Calculated properties

* ordered NaBr0.2I0.8 (I4/mmm): DFT-HSE06 computed lowest direct bandgap 4.647 eV
* NbTaSr2N2O4 (I4): MS-B86bl mixing energy relative to SrNbNO2 and SrTaNO2 in the I4cm structure 1.312 meV per atom
* Ir2RuW3 (P4/mmm): DFT-r2SCAN N(E) within ~0.2 eV of E_F 0.595 states/eV per atom
* Cd3Mg2S4Se(11-20) surface (R3m), t_film = 4.1 Å: DFT (LDA) IP 6.0 eV
* LaY2In3 (P4/mmm), (110) surface, 8.0 Å film: DFT-PBEsol (remark: doubtful: the cells may differ in a second way, such as a distortion that only some of them made, so their differences needn't come from the stated change) E_surf 1.0 J/m2
* CaPS3, nanosheet: DFT-PBEsol EA 3.9 eV
* CuBa2Si2O7 (P-421m): DFT-PBEsol cell volume per atom 15 Å³ per atom; vs measured: volume = 15.19 Å³/atom (diffraction)
* CaRbCsCl4 (I4mm): DFT-PBEsol single-crystal elastic constant C13 9.89 GPa, single-crystal elastic constant C33 39.88 GPa, single-crystal elastic constant C44 3.65 GPa, polycrystalline Poisson's ratio ν (Hill average) 0.327, longitudinal sound velocity v_l (polycrystalline) 3.305 km s⁻¹, transverse sound velocity v_t of the polycrystalline aggregate 1.676 km s⁻¹